Computed values

GFN1-xTB (tight binding) gives silicon carbide (P63/mmc, hexagonal) an atomic volume of 9.6 Å³ per atom. Experimentally, SiC (24-layer polytype, R3m) has a volume of 10.37 Å³/atom (diffraction).
GLLB-SC gives Ga3AlO6 (Cm, monoclinic) (remark: doubtful) a hole effective mass (harmonic mean over directions) of 3.760 mₑ.
DFT-r2SCAN predicts that VCo2NiSi2 (Pmc21) has an electronic density of states near the Fermi level (within about 0.4 eV) of 0.648 states/eV per atom, a spin polarization around the Fermi energy of 15.68 % and a maximum site-projected spin moment of 1.203 μB.
DFT-PBE gives RuCo2NiSi8 (Cm, monoclinic) (+2.25% shear, axes [010] and [001]) an electronic density of states near the Fermi level (within about 0.4 eV) of 0.365 states/eV per atom, a strain energy of 1.397 meV/atom and a shear stress τ of 1.417 GPa.
DFT-PBE predicts that KBiO2 (R-3m, rhombohedral) has a calculated E_g (direct) of 1.768 eV.
MACE-MPA-0 (machine-learned potential) predicts that W6Cr7 (R-3m, rhombohedral) has an atomic volume of 13.6 Å³ per atom.
HSE06@PBE predicts that chair graphane (CH) has a calculated E_g (direct) of 4.783 eV.
revTPSS gives PbHgSe2 (R-3m, rhombohedral) a calculated energy band gap of 0.00 eV.
DFT-PBE gives MnCu3 (P4/mmm) (remark: not the ground state) a net magnetic moment μ of 0.92 μ_B/atom.
GFN1-xTB (tight binding) gives SiGe (Cm, monoclinic) (remark: doubtful: the gap is so narrow that the bands may be inverted) a CBM effective mass of 0.28 mₑ.
DFT-PBEsol predicts that CdMnTe2 (Cm) (+3.6% uniaxial strain along [010]) has a maximum site-projected spin moment of 4.124 μB, a strain energy of 4.641 meV/atom and a longitudinal stress in uniaxial tension (+) or compression (−) of 1.316 GPa.
SevenNet-0 (machine-learned potential) gives In5PAs2Sb2 (R3m, rhombohedral) an atomic volume of 31.6 Å³ per atom.
PBE+U gives SrMn4CrO7 (Cmc21, orthorhombic) a maximum site-projected spin moment of 4.500 μB.
DFT-PBE gives TiV2NbO8 (Cmm2, orthorhombic) (+3.38% shear, axes [001] and [100]) an electronic density of states near the Fermi level (within about 0.4 eV) of 0.372 states/eV per atom, a spin polarization around the Fermi energy of 87.87 % and a maximum site-projected spin moment of 1.068 μB.
PET-OMAD-S (machine-learned potential) predicts that TaVWC2 (R3m, rhombohedral) has a bulk modulus K of 271 GPa.
DFT-PBEsol gives CdZnTe2 (P-4m2, tetragonal) (+0.8% [001] uniaxial strain) a calculated E_g (direct) of 0.838 eV.
DFT-PBE gives wurtzite cadmium telluride a C33 of 62.19 GPa, a C44 of 10.90 GPa, a Hill-averaged Poisson ratio of 0.335, a polycrystalline P-wave velocity of 3.080 km/s, a polycrystalline shear wave velocity of 1.534 km/s and a Debye temperature from elastic constants of 154.8 K. In the lab, CdTe (F-43m) shows a longitudinal speed of sound of 3.08 km/s. In the lab, CdTe (phase not stated) shows a Debye temperature of 158 K (low-temperature limit). In the lab, CdTe (zincblende, F-43m) shows a Poisson's ratio of 0.41 and a transverse speed of sound of 1.7 km/s (300 K).
DFT-PBE predicts that SiZrO4 (P-4m2) has a ΔH_f of -2.50 eV atom⁻¹. Experimentally, SiZrO4 (zircon, I41/amd) has a formation enthalpy of -2031.5 kJ/mol (298 K).
DFT-PBEsol gives B5P3As2 (R3m, rhombohedral) an atomic volume of 12.4 Å³ per atom.
HSEsol predicts that ScInSi2O7 (C2, monoclinic) (+3% [010] uniaxial strain) has a calculated energy band gap of 4.99 eV.
DFT-PBEsol predicts that Zn10SSe8Te (Cm) (-3% biaxial strain in the (001) plane, other dimensions held) has a strain energy of 21.31 meV/atom and a mean in-plane stress (negative in compression) of -5.013 GPa.
DFT-r2SCAN predicts that rhombohedral BiFeO3 (R3c) (+1% uniaxial strain along [0001]) (remark: not the ground state) has a net magnetic moment μ of 1.00 μ_B/atom. Measurements on BiFeO3 (perovskite) find a saturation moment per atom of 0.01 μB (in a saturating field, 5 K, weak ferromagnetism of canted antiferromagnet, epitaxial film, SQUID magnetometry).
DFT-PBEsol predicts that a two-dimensional (2D) nanosheet of Bi4SSe5 (remark: doubtful) has an electron affinity (EA) of 5.07 eV.
DFT-PBEsol gives SrPbTi2O6 (Pmm2) (+1.5% shear strain between [001] and [100]) (remark: doubtful) a CBM effective mass of 0.68 mₑ.
SCAN gives rocksalt strontium telluride a CBM effective mass of 0.36 mₑ.
RPBE+D3 predicts that InAlPSb (R3m, rhombohedral) (+4.5% (0001) biaxial strain) (remark: doubtful) has an electronic density of states near the Fermi level (within about 0.2 eV) of 0.056 states/eV per atom.
DFT (LDA) predicts that hexagonal tantalum diboride has a frequency of the lowest Γ-point optical mode (negative values denote imaginary frequencies) of 417.5 cm-1.
SCAN gives In3GaAl2P6 (P3m1, trigonal) (remark: doubtful: it includes the strain energy of another functional's geometry) a ΔH_f of -0.46 eV atom⁻¹.
DFT-PBEsol predicts that IrNiCu2 (P4mm) (remark: without LO-TO splitting) has a maximum zone-center phonon frequency (no LO-TO splitting) of 270 cm-1.
DFT-PBEsol predicts that CoNiGeSi (Pmc21, orthorhombic) (+0.75% [010] uniaxial strain) has a longest Ni bond length in the first coordination shell of 2.762 Å and a ⟨ε_⊥⟩ of -0.277 %.
DFT-r2SCAN gives TaVRu2 (P4/mmm, tetragonal) (-1.5% (001) biaxial strain) a length of lattice vector a of 2.899 Å, a unit-cell parameter c of 6.853 Å, a ρ of 12.51 g/cm³, a mean nearest-neighbour (NN) spacing of 2.605 Å, a minimum distance from Ru to its nearest neighbors of 2.532 Å and a longest Ru bond length in the first coordination shell of 2.973 Å.
DFT-r2SCAN gives HfWAl (P-6m2, hexagonal) (remark: without LO-TO splitting) a maximum zone-center phonon frequency (no LO-TO splitting) of 237 cm-1.